Simulation summary

SrPbLa₂CoTe₂O₁₂ (space group R3, #146); HSE06 (remark: doubtful: two programs disagree under PBEsol); theoretical band-gap energy: 3.8 eV
orthorhombic tridymite (SiO₂) (space group C222₁, #20), [100] axis strained by +2%, remaining dimensions unchanged; WC; E_strain: 0.923 meV/atom; uniaxial normal stress (compression negative): 1.068 GPa
Ag₄CuCl₅ (space group R3m, #160), (0001) in-plane biaxial strain of +1.6%; HSE06; theoretical band-gap energy: 2.1 eV
HfPd₄Al₃ (space group R-3m, #166); SCAN; mean density of states in a window of roughly ±0.2 eV centred on E_F: 0.440 states/eV per atom
BiSbO4 (space group I41/amd), on the lattice of BiVO4; PET-MAD-S 1.6 (machine-learned potential); bulk modulus K: 194 GPa
C₇H₇BrN₂S (space group P-1, #2), pressurized to 3 GPa; r²SCAN; theoretical minimum direct band gap: 3.441 eV
TiTa2Mo5 (space group I4/mmm); PET-MAD-S 1.6 (machine-learned potential); formation energy per atom: -0.1 eV per atom
TiMnRhGe (space group F-43m, #216); r²SCAN; unit cell dimension a: 5.942 angstrom; volumetric mass density: 8.813 g/cm³; mean nearest-neighbour distance: 2.573 angstrom
ordered In₀.₅Ga₀.₅As (space group R-3m, #166), (11-20) in-plane biaxial strain of +1.5%; PBEsol; theoretical band-gap energy: 0.0 eV [measured: In0.5Ga0.5As (alloy, F-43m): band gap 0.72 eV (polycrystal, 300 K, direct, n = 5e16 to 2.5e18 cm-3, photoconductivity)]
NiRhAl₂ (space group Fm-3m, #225); HSE06; lowest optical-branch frequency at the BZ center (negative for an imaginary mode): 164.0 cm^-1
ordered AgAl₀.₅Ga₀.₅O₂ (space group P2/m, #10); PBEsol (remark: doubtful); mean electronic dielectric constant ε_∞: 6.165; n_∞ (orientational average): 2.483
TiNbO₄ (space group I-4m2, #119); TPSS; mean density of states in a window of roughly ±0.2 eV centred on E_F: 0.531 states/eV per atom; electron spin polarization in an energy window around E_F: 72.71 %; largest atomic spin magnetic moment: 0.461 μB
Sr3CoZnO6 (space group R-3c), spins alternating (0001) planes; PBEsol; average volume per atom: 13 Å³ per atom [measured: Sr3CoZnO6 (R-3c): volume 13.04 Å³/atom (295 K, diffraction)]
MgCoIr2B (space group P4/mmm); PBEsol; mean density of states in a window of roughly ±0.2 eV centred on E_F: 0.698 states/eV per atom
CaGa₂Se₂Te₂ (space group Cccm, #66); PET-OMAD-S (machine-learned potential); average volume per atom: 27 Å³ per atom
Ce₂SnO (space group P4/nmm, #129); SevenNet-0 (machine-learned potential); average volume per atom: 24 Å³ per atom